Computed values

β-GaS [P63/mmc], neutral Ga interstitial, 32-atom cell | LDA | calculated widest gap near the Fermi level: 1.016 eV | calculated gap between filled and empty levels: 0.000 eV [experiment: undoped GaS (layered hexagonal, P63/mmc): band gap 2.52 eV (photoconductivity spectroscopy)]